SnPtS2TeSe, 2D sheet / LAK / calculated band gap 0.58 eV
HfMoP(10-10) surface (space group P-62m), 11.9 Å thick / PBEsol (remark: doubtful) / density of states within about 0.2 eV of the Fermi level 0.542 states/eV per atom
BaMoAsPO8 (space group Cm) / PBEsol / volume 14.6 Å³/atom
HfTa3(010) surface (space group Cmmm), 11.8 Å thick / LDA / density of states within about 0.2 eV of the Fermi level 1.459 states/eV per atom
C14 TaCr2 / optB88-vdW (remark: doubtful: it includes the strain energy of another functional's geometry) / formation energy -0.08 eV/atom [measured: TaCr2 (cubic, Fd-3m): formation enthalpy -27 kJ/mol (298 K)]
CsRbAgInBr6 (space group F-43m), Mg substituting for Ag, 1 in 4 / LDA (remark: doubtful: it includes the strain energy of another functional's geometry) / substitution energy -2.78 eV
GeSiCSn (space group Pm), B substituting for C (next to 3 Si and 1 Sn), 8.33% B / r2SCAN / density of states within about 0.4 eV of the Fermi level 0.059 states/eV per atom
Ta2NbRu3(110) surface (space group P4/mmm), 6.4 Å thick / PBE / calculated band gap 0.00 eV
Al3P2As (space group Pmn21), (100) surface, 9.9 Å film / PBE / ionization potential 5.58 eV
Ge5Si(010) surface (space group Imm2), 12.1-Å-thick slab passivated with hydrogen / PBE0@PBE / calculated smallest direct gap 2.164 eV
FeB-type titanium monosilicide(100) surface (space group Pnma), 9.8 Å thick / rev-vdW-DF2 / density of states within about 0.2 eV of the Fermi level 0.572 states/eV per atom
PtCoO2(11-20) surface (space group R-3m), 4.2 Å thick / PBEsol / magnetic moment 0.30 μB/atom
1T-tin disulfide, 2D sheet, layer count 4 / r²SCAN+D3(BJ) / ionization potential 7.03 eV [measured: SnS2 (P-3m1): ionisation energy 6.44 eV (single crystal, 300 K, slight surface contamination, possible band bending, XPS)]
Ga4AlAs5(100) surface (space group I-4), 18.0 Å thick / PBEsol / ionization potential 4.97 eV
A15 Nb3Pt (space group Pm-3n), neutral Nb-on-Pt antisite, 32-atom cell / r2SCAN / density of states within about 0.4 eV of the Fermi level 0.882 states/eV per atom
InGaSe2 (space group R3m), 2D sheet, layer count 4 / rVV10 / calculated smallest direct gap 0.432 eV
Cs3Y3N2 (space group P-62m), S substituting for N, 1 in 6 / PBE / density of states within about 0.4 eV of the Fermi level 1.058 states/eV per atom
Ge7Si (space group R3), point defect In_Si, 1-in-4 replacement / AM05 (remark: doubtful: it includes the strain energy of another functional's geometry) / substitution energy -0.08 eV
α-quartz GeO2 (space group P3121), (0001) surface, 17.1 Å film / r²SCAN+SOC / ionization potential 8.75 eV
CdGeO3 (space group R-3c), (11-20) surface, 7.9 Å film / HSE06@PBE / calculated band gap 2.44 eV
Ir3Rh (space group I4/mmm), (100) surface, 3.8 Å film / PET-MAD-S 1.6 (machine-learned potential) / surface energy 2.89 J/m2
HfZrCN (space group R3m), neutral point defect Hf_i, 28 atoms per supercell / PBEsol / density of states within about 0.4 eV of the Fermi level 0.262 states/eV per atom
FeCoNi (space group Imm2) / EAM (force field) / shear modulus (Hill average) 53.84 GPa / Young's modulus (Hill average) 144.8 GPa [measured: FeCoNi (alloy, Fm-3m): Young's modulus 174 GPa (isotropic average from single-crystal sound velocities); FeCoNi (fcc, Fm-3m): shear modulus 62.1 GPa]
GaAlN2 (space group P3m1), neutral point defect Al_i, 36 atoms per supercell / HSE06@PBE / calculated widest gap near the Fermi level 1.651 eV / calculated gap between filled and empty levels 1.064 eV / net spin moment of the cell 1 μB / largest spin moment on one atom 0.158 μB
Hf8C3N5 (space group P-1) / PBEsol / density of states within about 0.4 eV of the Fermi level 0.271 states/eV per atom
YAl2Si2 (space group P-3m1), (11-20) surface, 8.4 Å film / r²SCAN+SOC (remark: doubtful) / density of states at the Fermi level 0.575 states/eV per atom
Zr2OsCu (space group P4/mmm) / PBE / formation energy -0.34 eV/atom
BaPb(010) surface (space group Cmcm), 6.5 Å thick / PW91 / density of states within about 0.2 eV of the Fermi level 0.282 states/eV per atom
TaNb3N4 (space group P-6m2), point defect Sn_Nb (site 2 of 2), 1-in-12 replacement / PBE / lattice constant a 2.967 Å / lattice constant c 11.64 Å / mean distance from the doped site to its 6 nearest neighbours 2.384 Å / change in volume per atom 1.457 %
FeTaO4 (iron(III) tantalate) (space group P21/c), neutral point defect O_i, 36 atoms per supercell, pure elements as reference / PBE (remark: doubtful) / formation energy 1.53 eV
SrPt2 (space group Fd-3m) / PBE / lattice constant a 7.879 Å [measured: a = 7.777 Å (C15 Cu2Mg type)]
KNbO3 (space group Amm2), neutral Nb vacancy, 30-atom cell / PBE / net spin moment of the cell 1 μB / largest spin moment on one atom 0.340 μB